Compound & Space group & Method & Result & measured \\
\hline
Fr$_{3}$VOF$_{5}$ & I4mm & r2SCAN+U & μ_0M_s 0.053 T & - \\
FeNp$_{2}$N$_{3}$ & Immm & DFT-r2SCAN & μ_0M_s 0.66 T; DOS spin polarization at E$_{F}$ 71 % & - \\
Ni$_{5}$PdPt$_{4}$ & P4/mmm & DFT-r2SCAN & μ_0M_s 0.56 T; DOS spin polarization at E$_{F}$ -65 % & - \\
Mn$_{2}$O(PO$_{4}$) & Pnma & r2SCAN+U & μ_0M_s 1.11 T & - \\
RbNa2(O2)2 & P1 & DFT-r2SCAN & μ_0M_s 0.11 T; DOS spin polarization at E$_{F}$ -100 % & - \\
KEu(SO4)2 & P-1 & DFT-r2SCAN & μ_0M_s 0.42 T & - \\
NiIrZnSn & F$\bar{4}$3m & DFT-r2SCAN & μ_0M_s 0.034 T; DOS spin polarization at E$_{F}$ -8 % & - \\
KLiU2S4 & Cmcm & DFT-r2SCAN & μ_0M_s 0.35 T & - \\
MnFeSe4 & C2/m & r2SCAN+rVV10 & μ_0M_s 0.30 T; DOS spin polarization at E$_{F}$ 54 % & - \\
RbTlNbBr$_{6}$ & C2/c & r2SCAN+rVV10 & μ_0M_s 0.035 T & - \\
Li4Ni3Co3Sn2O16 & Cm & r2SCAN+U & μ_0M_s 0.13 T & - \\
LiIn$_{2}$NpBr$_{6}$ & P2$_{1}$/c & r2SCAN+U & μ_0M_s 0.14 T & - \\
Li$_{6}$ReO$_{6}$ & P$\bar{1}$ & DFT-r2SCAN & μ_0M_s 0.096 T & - \\
Rb$_{3}$LiU$_{2}$Te$_{6}$ & C2/m & r2SCAN+rVV10 & μ_0M_s 0.10 T; DOS spin polarization at E$_{F}$ 100 % & - \\
Cs$_{2}$AmO$_{2}$F$_{4}$ & C2/m & DFT-r2SCAN & μ_0M_s 0.19 T & - \\
CsCeMo2O8 & P-3m1 & r2SCAN+U & μ_0M_s 0.043 T & - \\
Sc$_{5}$In$_{2}$Si & I4/mcm & DFT-r2SCAN & μ_0M_s 0.041 T; DOS spin polarization at E$_{F}$ 12 % & - \\
Ti7O13 & P-1 & r2SCAN+U & μ_0M_s 0.055 T & - \\
TaNb$_{14}$Fe & P4/mmm & DFT-r2SCAN & μ_0M_s 0.042 T; DOS spin polarization at E$_{F}$ -11 % & - \\
NbFe2Pt & P4/mmm & DFT-r2SCAN & μ_0M_s 0.61 T; DOS spin polarization at E$_{F}$ -91 % & - \\
Li2CaNpF8 & C2 & r2SCAN+U & μ_0M_s 0.24 T & - \\
WCrB & Pmma & DFT-r2SCAN & μ_0M_s 0.16 T; DOS spin polarization at E$_{F}$ -32 % & - \\
Fe2MnSi & P4/mmm & DFT-r2SCAN & μ_0M_s 1.81 T; DOS spin polarization at E$_{F}$ -25 % & Fe2MnSi (Fm-3m): saturation moment per atom = 0.4625 μB (2 K, spontaneous magnetization) \\
Nb$_{6}$PtGe & Pm$\bar{3}$ & DFT-r2SCAN & μ_0M_s 0.12 T; DOS spin polarization at E$_{F}$ 14 % & - \\
barium hexafluoroiridate(IV) & R$\bar{3}$m & DFT-r2SCAN & μ_0M_s 0.099 T & - \\
bismuth manganese trioxide & C2/c & r2SCAN+U & μ_0M_s 0.75 T & saturation moment per atom = 0.784 μB (monoclinic distorted perovskite, magnetization) \\
Ca$_{2}$PbCuF$_{8}$ & P$\bar{1}$ & r2SCAN+U & μ_0M_s 0.069 T & - \\
iron disilicide & C2/m & DFT-r2SCAN & μ_0M_s 0.031 T; DOS spin polarization at E$_{F}$ 51 % & - \\
CaVF$_{4}$ & I4$_{1}$md & r2SCAN+U & μ_0M_s 0.41 T & - \\
C$_{26}$H$_{38}$CuN$_{4}$O$_{8}$ & P1 & r2SCAN+rVV10 & μ_0M_s 0.017 T & - \\
CsCuUS$_{3}$ & Cmcm & r2SCAN+rVV10 & μ_0M_s 0.15 T & - \\
Zr3InN & P-1 & DFT-r2SCAN & μ_0M_s 0.063 T; DOS spin polarization at E$_{F}$ -7 % & - \\